Zn₅CrSn₅N₁₂ (Pc) | r²SCAN | formation enthalpy: 0.0 eV/atom
Zr₃O₂ (R3̄c) | r²SCAN | ρph(300 K) along the best-conducting direction (r2SCAN, SOC-corrected where applicable): 56.12 μΩ cm
LaNiC2 (Amm2), (102) surface, no spin | r²SCAN | specific surface energy: 1.2 J/m²
Ag7HgZrTa7O24 (R3) | r2SCANh | net magnetization: 0.0 μB per atom
Li₂InAlSi₂ (I4̄2d) | DD-r2SCANH with spin-orbit coupling | excess of the smallest direct bandgap over the fundamental bandgap at the DD-r2SCANH level: 0.00 eV
AsSe₂ (P3̄m1) | r2SCAN, for the best-conducting or the mean polarisation (remark: above a zero of ε1 at 0.81 eV that is too damped to count) | ħω_p of the lowest plasmon (most conductive polarisation or polarisation average): 8.12 eV
CsZnInAs2 (I-4m2) | AMSET (on HSE06's bands) | electron mobility in the photodiode: 66.5 cm²/Vs | hole mobility in the photodiode: 20.0 cm²/Vs
K2BeGeS4 (C2) | r²SCAN | formation enthalpy: -1.1 eV/atom
CaLaIn₆ (Fm3̄m) | r²SCAN | density: 6.82 g/cm3 | energy above the convex hull of competing phases: 32 meV per atom | E_coh per atom: 3.04 eV/atom | density of states at the Fermi level: 0.48 per eV per atom
orthorhombic tin selenide (Pnma) | HSE | cell volume per atom: 27 A^3/atom [lab value: SnSe (Fm-3m): volume = 27.27 Å³/atom (diffraction)]
IrBO₃ (R3̄c) | HSE | cell volume per atom: 9 A^3/atom
Cr₄Ti₅GeO₁₈ (P1̄) | HSEsol | cell volume per atom: 10 A^3/atom